DFT results

r²SCAN predicts that CaMn4Se8 in R-3m has a shortest Mn–Se distance of 2.52 Å and a shortest Ca–Se distance of 2.92 Å.

r²SCAN predicts that LaCu4 in I-4m2, no. 119 has a mean atomic volume of 16.6 Å³ per atom. When LaCu4 (I-4m2) is measured, the volume is 16.92 Å³/atom (diffraction).

r2SCAN+U+rVV10 predicts that CrSbBr6 in C2, no. 5 has a Bader volume averaged over Cr sites of 10.2 Å3, a Bader volume averaged over Sb sites of 20.3 Å3 and a Bader volume averaged over Br sites of 35.3 Å3.

r2SCAN shifted to the HSE06 gap predicts that La6BO6N3 in Cmcm has a long-wavelength index of refraction of 2.21, an electronic dielectric constant of 4.89, an index of refraction at 589 nm of 2.29, a long-wavelength birefringence of 0.037, a 589 nm birefringence of 0.050 and a threshold energy for direct absorption of 1 per micrometer of 3.13 eV.

r²SCAN gives YPTe in Pnma an E_g (r2SCAN, no SOC) of 0.16 eV.

r2SCAN+U predicts that Cs4CaNi3F12 in R-3m, no. 166 has a bulk elastic modulus of 52 GPa.

r²SCAN gives Ba2Ga5Al3 in P-4m2 an absorptive part of the interband relative permittivity at 0.5 eV of 38, an absorptive part of the interband relative permittivity at 0.75 eV of 31, an absorptive part of the interband relative permittivity at 1 eV of 24, an absorptive part of the interband relative permittivity at 1.25 eV of 22, an absorptive part of the interband relative permittivity at 1.5 eV of 25 and an absorptive part of the interband relative permittivity at 2 eV of 28.

HSE predicts that Tl2Pm2US6 in C2/m, no. 12 (remark: 4f levels left out) has a computed minimum direct band gap of 2.52 eV.